| Compound | Symmetry | System | Functional | Remark | Mean atomic volume [Å³/atom] | measured |
|---|---|---|---|---|---|---|
| AlAg3La2 | Cm, No. 8 | - | HSE06 | - | 24.6 | - |
| SnPdAu | Imm2, No. 44 | - | r²SCAN+SOC | - | 20.0 | - |
| Mo2Si | I4/mcm, No. 140 | - | r²SCAN+SOC | - | 14.4 | - |
| GeP | C2/m | - | LDA | - | 20.5 | - |
| L10 NiFe | P4/mmm | +1% biaxial strain in the (110) plane | SevenNet-l3i5 (machine-learned potential) | - | 11.3 | unstrained NiFe (P4/mmm): volume 11.49 Å³/atom (diffraction) |
| SnGa4Sb2Te | I-42m, No. 121 | at 8 GPa | r²SCAN+rVV10+SOC | - | 25.7 | - |
| Y3CuZn2 | P4/mmm | - | MACE-MPA-0 (machine-learned potential) | - | 22.3 | - |
| InCu2W | P4/mmm, No. 123 | - | HSE06 | - | 14.9 | - |
| Be2HgMg2S5 | I-4m2, No. 119 | at 1.5 GPa | MS-PBEl | - | 19.5 | - |
| Sc3As2 | R-3m, No. 166 | - | vdW-DF3-opt2 | - | 22.4 | Sc3As2 (Pnma): volume 20.49 Å³/atom (diffraction) |
| Nb2C | P-3m1, No. 164 | - | r2SCAN | - | 14.1 | - |
| CdMg7O8 | Cmmm, No. 65 | - | r2SCAN | - | 9.8 | - |
| Nb2VN3 | Cm, No. 8 | - | PET-OMAD-S (machine-learned potential) | - | 10.0 | - |
| GeSe2O8 | C2/m, No. 12 | - | PBEsol+D3(BJ) | - | 13.8 | - |
| GaAuMg4 | I422, No. 97 | - | PBEsol | - | 19.9 | - |
| Sr2SbBr | P4/mmm | - | AM05 | - | 35.2 | - |
| VGe2I6 | C2/m, No. 12 | - | r²SCAN+rVV10 | - | 34.5 | - |
| AlTi3C | Pm-3m, No. 221 | - | PBEsol | - | 14.2 | - |
| SnSi3 | P-4m2 | - | GFN1-xTB (tight binding) | - | 24.1 | - |
| Ga6InP7 | Imm2, No. 44 | +1.6% biaxial strain in the (001) plane | PBEsol | - | 21.1 | - |
| Nb2MoTaTi2C6 | C2, No. 5 | -0.5% biaxial strain in the (001) plane | HSE06 | - | 10.4 | - |
| Cd2MgSe3 | Cmc21, No. 36 | +2% biaxial strain in the (001) plane | r2SCAN | - | 28.6 | - |
| GaInCdSe2Te2 | C2, No. 5 | - | r2SCAN | - | 31.5 | - |
| inverse Heusler Mn2CoSi | F-43m | - | OFR2 | doubtful | 10.7 | - |
| TiCaF6 | R-3, No. 148 | - | PET-OMat-S (machine-learned potential) | - | 18.0 | TiCaF6 (R-3m): volume 16.99 Å³/atom (diffraction) |
| B2AsSb | R3m, No. 160 | -3% uniaxial strain along [1-100] | r2SCAN | - | 15.6 | - |
| Ir2TaMg | I4/mmm, No. 139 | - | rev-vdW-DF2 | - | 15.5 | - |
| CdO | I4/m, No. 87 | +2.4% uniaxial strain along [100] | PBEsol | - | 19.1 | unstrained CdO (Fm-3m): volume 12.94 Å³/atom (diffraction) |
| AgLi2SO4F | P-42m, No. 111 | - | SevenNet-l3i5 (machine-learned potential) | - | 12.3 | - |
| BaBi2Te4 | R-3m | - | LDA | - | 34.9 | - |
| infinite-layer SrCuO2 | P4/mmm | - | BLYP | - | 14.3 | - |
| ZnCd3S3Te | R3m, No. 160 | - | BLYP | - | 28.8 | - |